Within PET-OMAD-S (machine-learned potential), IrCoSi2 in P21 is found to have a volume of 12.0 Å³ per atom.
ordered Ga0.5Al0.5P0.75As0.25 in Amm2 (+1.8% shear, axes [001] and [010]) was studied in HSE06@PBE, where its theoretical smallest direct gap equals 2.159 eV.
Within DFT (PBE), Ba2SnPbO6 in Fm-3m (remark: doubtful) is found to have a lowest optical phonon at the zone centre (negative if imaginary) of -133.4 cm⁻¹.
Co3NiSi8 in C2/m (+0.5% biaxial strain in the (001) plane) was studied in GFN1-xTB (tight binding), where its volume equals 13.9 Å³ per atom.
Within PET-OMat-S (machine-learned potential), ordered W0.5Mo0.5O3 in Pmm2 (remark: without LO-TO splitting) is found to have a highest zone-center phonon frequency of 916 cm⁻¹.
ordered Ta1.5Nb0.5Se8I in F222 (uniaxial strain ∥ [001]: -2%) was studied in PET-OMat-S+D3(BJ) (machine-learned potential), where its energy relative to the unstrained cell equals 2.148 meV/atom and its uniaxial stress, positive in tension equals -1.380 GPa.
Within DFT (PBE), ferroelectric LiNbO3 in R3c (-1.2% uniaxial strain along [0001]) is found to have a theoretical band gap of 3.51 eV. Measurements on unstrained LiNbO3 (R3c) find a band gap of 4.0 eV (approximate).
Within DFT (PBE), Ti4FeBSi in Cmc21 is found to have a net magnetic moment of 0.00 μB per atom.
SiC in R3m was studied in rev-vdW-DF2, where its theoretical band gap equals 1.45 eV. As measured, SiC (phase not stated) has a band gap of 3.0 eV (indirect).
Within DFT (PBE), TaO2F in P42/mmc is found to have a lattice constant a of 3.979 Å, a lattice constant c of 7.768 Å, a density of 6.263 g/cm³, a mean distance to the nearest neighbour of 1.966 Å, a shortest distance from Ta to its first shell of neighbours of 1.942 Å and a longest distance from Ta to its first shell of neighbours of 1.990 Å.
D019 Mg3Al was studied in r2SCAN meta-GGA, where its volume equals 20.5 Å³ per atom.
Within PET-OMAD-S+D3(BJ) (machine-learned potential), In2Al5PAs6 in Cm (remark: without LO-TO splitting) is found to have a highest zone-center phonon frequency of 418 cm⁻¹.
Within MS2, 2H-CuAlO2 in P63/mmc is found to have a theoretical band gap of 1.96 eV.
Within WC, BiCu3S3 in R-3 (-0.8% (0001) biaxial strain) is found to have a theoretical smallest direct gap of 0.742 eV. Measurements on BiCu3S3 (P212121) find a smallest direct gap of 1.18 eV (film, 80 K, optical absorption onset).
LaYO3 in Cm was studied in DFT (PBEsol) (remark: doubtful: it includes the strain energy of another functional's geometry), where its formation energy equals -3.54 eV per atom.
Within DFT (PBE), Pd3Nb2Se8 in Pbam (pressure: 3 GPa) is found to have a theoretical smallest direct gap of 0.409 eV.
SnPb3Se4 in Cmmm (-0.75% (001) biaxial strain) was studied in DFT (PBE), where its volume equals 29.1 Å³ per atom.
A two-dimensional structure of ordered In0.5Ga0.5S0.5Se0.5 (in-plane strain: +1.5%, biaxial) was studied in DFT (PBE) (remark: without LO-TO splitting), where its highest zone-center phonon frequency equals 290 cm⁻¹.
layered LiCoO2 in R-3m was studied in optB88-vdW, where its volume equals 8.2 Å³ per atom. Measurements on it find a volume of 8.04 Å³/atom (298 K, diffraction).
Cd4As2S in P3m1 (-1% (0001) biaxial strain) was studied in MACE-MPA-0 (machine-learned potential), where its energy relative to the unstrained cell equals 1.510 meV/atom and its mean in-plane stress, positive in tension equals -0.805 GPa.
Within DFT (PBEsol), Hf3Mo2CrN6 in P3m1 (uniaxially strained by +2% along [11-20], zero transverse strain) (remark: not the ground state) is found to have a mean distance to the nearest neighbour of 2.188 Å, a shortest distance from Hf to its first shell of neighbours of 2.213 Å and a longest distance from Hf to its first shell of neighbours of 2.284 Å.
Within DFT (PBEsol), AlPO4 in I-4 (+1.2% uniaxial strain along [110]) is found to have a mean electron effective mass of 0.57 electron masses.
Nd2FeHgGe2 in Pnma was studied in DFT (PBE), where its formation energy equals -0.51 eV per atom.
Within DFT-LDA, 8H-ZnS in P63mc (-1% (0001) biaxial strain) is found to have a mean electron effective mass of 0.17 electron masses. When unstrained ZnS (phase not stated) is measured, the electron mass is 0.28 m_e (300 K).